DFT results

| compound | space group | case | theory | remark | highest-frequency Γ mode without LO–TO splitting [1/cm] | experiment |
|---|---|---|---|---|---|---|
| rocksalt CSi | Fm-3m | +3% biaxial strain parallel to (001) | PBEsol+D3 | without LO-TO splitting | 575 | unstrained CSi (3C (zinc blende), F-43m): highest zone-centre phonon = 797.5 cm⁻¹ (292 K, FTIR reflectance) |
| GaInP2 | P3m1 | +0.8% biaxial strain parallel to (0001) | PET-OMat-S (machine-learned potential) | without LO-TO splitting | 338 | unstrained GaInP2 (alloy, F-43m): highest zone-centre phonon = 372 cm⁻¹ (infrared transmission) |
| PtRu | P4/mmm | - | PET-OMAD-S (machine-learned potential) | without LO-TO splitting | 206 | - |
| MoP2 | C2/m | - | SevenNet-0 (machine-learned potential) | without LO-TO splitting | 350 | - |
| rutile TiO2 | P42/mnm | -1.6% uniaxial strain along [001] | PBE+D3(BJ)-ATM | without LO-TO splitting | 793 | unstrained TiO2 (rutile, P42/mnm): highest zone-centre phonon = 826 cm⁻¹ (single crystal, B2g mode) |
| AlAsBiIn | P3m1 | - | GGA-PBE | without LO-TO splitting | 268 | - |
| Cu5Mo2Ti3 | P3m1 | - | EAM (force field) | without LO-TO splitting | 271 | - |
| cubic BaO3Zr | - | - | CHGNet 0.3.0 (machine-learned potential) | without LO-TO splitting | 468 | highest zone-centre phonon = 520 cm⁻¹ (cubic perovskite, ceramic, IR spectroscopy) |
| AsIn3Sb2 | I-4m2 | - | GGA-PBEsol | without LO-TO splitting | 193 | - |
| HfO4Zr | P4/mmm | pressure: 5 GPa | MACE-MPA-0 (machine-learned potential) | without LO-TO splitting | 678 | - |
| As3Ga3V2 | R32 | - | PET-OMat-S (machine-learned potential) | without LO-TO splitting | 264 | - |
| AlBi2Ga | P-4m2 | uniaxial strain ε = +1% along [001] | GGA-PBE | doubtful; without LO-TO splitting | 266 | - |